Calculated properties

- HfZn22 (#227): DFT-r2SCAN volume 14.6 Å³/atom
- YNi2Ge2 (#129): DFT-r2SCAN volume 15.7 Å³/atom
- Pr3Sn5 (#63): DFT-r2SCAN volume 28.4 Å³/atom
- Cs3Na2LaCl9 (#164): r2SCAN+rVV10 volume 31.6 Å³/atom
- Pd2RuTe6 (Pnnm): r2SCAN+rVV10 volume 24.3 Å³/atom
- HfZrNb14 (#65): DFT-r2SCAN volume 18.5 Å³/atom
- Sc4GaTe2Se (P2/m): DFT-r2SCAN volume 23.2 Å³/atom
- Ca3BiSb (#59): r2SCAN+rVV10 volume 33.4 Å³/atom
- In8Te12S3 (#15): r2SCAN+rVV10 volume 32.3 Å³/atom
- HoPd2Si2 (#139): DFT-r2SCAN volume 16.8 Å³/atom [experiment: volume = 17.34 Å³/atom (diffraction)]
- RaAl2Sn2 (I4/mmm): DFT-r2SCAN volume 29.7 Å³/atom
- ZnAuF6 (#14): DFT-r2SCAN volume 13.4 Å³/atom